DFT results

We ran DFT-r2SCAN on AsSc6Se5(131) (space group C2/m) and found that its WF is 3.07 eV. When PbFCl-type BrCaF is calculated with r2SCAN+rVV10, the mean atomic volume is 19.8 A^3/atom. When F3N (space group P63) is calculated with r2SCAN+rVV10, the mean atomic volume is 14.3 A^3/atom. We ran r2SCAN+rVV10 on Cd3InAsS3 (space group P3m1) and found that its K0 is 61 GPa. When ordered Hg0.5Zn0.5BeTe2 (space group P-4m2) is calculated with r2SCAN+rVV10, the ρ_calc is 6.18 g/cc, the formation energy ΔEcp relative to the most competing phases is 37 meV atom⁻¹ and the cohesive energy (E_coh) is 2.88 eV/atom. When alpha-SSn (carriers: electrons) is calculated with PBEsol, with HSE06's band energies, the mobility of electrons along the most favourable axis, calculated with full matrix elements is 210 cm²/Vs, the μ(m*_DOS/m0)^(3/2) for electrons is 50 cm²/Vs, the electron transport lifetime τtr is 27 fs, the thermopower magnitude at an electron density of 10¹⁸ cm⁻³ from the same model is 360 μV/K and the HSE06 electron DOS effective mass is 0.45 mₑ. When C2NbW (space group Pmm2) is calculated with DFT-r2SCAN, the mean atomic volume is 11.0 A^3/atom. When TaOCl3 (space group P42/mnm) is calculated with r2SCAN+rVV10, the net spin moment is 0.00 μB per atom. We ran DFT-HSE06 on BiLa3S6 (space group R-3) and found that its calculated minimum direct energy gap is 3.21 eV and its calculated energy gap including spin-orbit interaction is 2.33 eV. When Ba3LaZr2Ti2N8 (space group Cm) is calculated with r2SCAN+rVV10, the mean atomic volume is 16.4 A^3/atom. When BiBrTe (space group P3m1) is calculated with r2SCAN+rVV10, the K0 is 22 GPa. In experiments on it, the bulk modulus is 22 GPa (ordered layered BiTeI-type, P3m1, powder, 300 K, high-pressure X-ray diffraction). We ran r2SCAN+U with independent particles and G0W0's gap, at long wavelengths on Fe2O7Pt2 (space group P-1) (gap: G0W0, wavelength: 589, thickness: 500) and found that its independent-particle refractive index in the long-wavelength limit is 2.70 and its Δn(ω→0) in the IPA is 0.129. We ran linear response in r2SCAN on ordered TiGe0.5Si1.5 (space group C2221) and found that its total EPC strength is 0.33. When Al2GeSe (space group P-4m2) is calculated with r2SCAN+rVV10, the calculated band gap Eg is 0.88 eV. We ran DFT-r2SCAN on Co4Be16Al3 (space group P-43m) and found that its E_form is -0.16 eV/atom. When Mo3NaS2Se3Tc3Te3 (space group R3) is calculated with r2SCAN+rVV10, the calculated band gap Eg is 1.10 eV. When NiPt(CN)6 (space group Fm-3m) is calculated with DFT-r2SCAN, the net spin moment is 0.00 μB per atom. We ran PBEsol+DMFT at 600 K with no U on the anions, paramagnetic on FeO (space group I-4m2) (double counting: following, bands: pbesol, kelvin: 600, wavelength: 633) (remark: as a metal, which may be false) and found that its lowest DMFT plasmon energy Ep (most conductive polarization or polarization average) is 0.59 eV. We ran r2SCAN+U on NO14SbW3 (space group R-3m) and found that its shear modulus is 99 GPa and its E is 239 GPa. When Cu3Ge15O26 (space group Pm) is calculated with DFT-PBEsol, the E_form is -1.51 eV/atom. We ran HSEsol on B7CsF11N7SiSn3 (space group P1) and found that its mean atomic volume is 15.1 A^3/atom. When K6NaCaSc(CN2)6 (space group R3m) is calculated with Slack's formula on r2SCAN's elastic constants, the Slack-model lattice thermal conductivity κL at 300 K is 0.4 W/m·K. When Se8S (space group C2) (wavelength: 580, thickness: 500, diameter: 5, bias: 0, gap: HSE06, bands: semilocal) is calculated with a photodiode's simulation (drift-diffusion, with HSE06's gap and AMSET on r2SCAN's bands), the quantum efficiency under 580 nm illumination is 99 % and the photodiode saturation current density is 5733.2 A/cm². When Zn3MnO4 (space group P3m1) is calculated with r2SCAN+U, the shear modulus is 37 GPa and the E is 101 GPa. When InO4Sb (space group Cmmm) is calculated with r2SCAN+rVV10, the E_form is -1.77 eV/atom. We ran DFT-PBEsol on Bi2La4Sb(301) (space group I-42d) and found that its surface energy σ is 0.88 J/m^2. We ran r2SCAN+U on Li4Ag3Fe2Cr3O16 (space group R3m) and found that its E_form is -1.55 eV/atom. When Co3Ge3IrSn3Te6 (space group R-3) is calculated with DFT-r2SCAN, the E_form is -0.23 eV/atom. We ran phonons alone in r2SCAN, at 300 K on C7Nb10 (space group C2/m) and found that its mean free path of conduction electrons at 300 K with the r2SCAN meta-GGA is 4.3 nm. When ordered In0.5Al0.5P (space group P-4m2) is calculated with r2SCAN+rVV10, the ρ_calc is 3.71 g/cc, the formation energy ΔEcp relative to the most competing phases is 14 meV atom⁻¹ and the cohesive energy (E_coh) is 3.90 eV/atom. We ran DFT-r2SCAN on Sc3B4O (space group R-3m) (spin-orbit: if heavy) and found that its phonon-limited resistivity at 300 K along the most conductive direction (r2SCAN, with any spin-orbit correction) is 17.13 μΩ-cm, its r2SCAN electrical resistivity anisotropy ratio (max/min, including any SOC correction) is 1.39, its phonon-limited resistivity at 77 K from the Ziman formula (r2SCAN, including any spin-orbit correction) is 0.51 μΩ-cm, its relative temperature coefficient of the electron-phonon resistivity, d(ln ρ)/dT, at 300 K is 0.524 % per K, its r2SCAN Drude scattering time τ of electrons at 300 K, including any SOC correction is 20.0 fs and its r²SCAN intraband plasma frequency with spin-orbit coupling correction, if any is 3.59 eV. We ran r2SCAN, harmonic on LuP2Ta (space group P63/mmc) and found that its softest optical mode frequency at the Γ point (r2SCAN, negative for an unstable mode) is 78 cm^-1, its r2SCAN frequency of the highest-lying Γ phonon before the LO-TO correction is 371 cm^-1, its lowest wavenumber of the cell-doubling phonons calculated with r2SCAN (negative if imaginary) is 43 cm^-1, its softest unstable phonon frequency calculated with the r2SCAN functional (negative, or 0 if there is none) is 0 cm^-1, its maximum phonon wavenumber at the r2SCAN level is 371 cm^-1 and its mean phonon wavenumber at the r²SCAN level is 221 cm^-1.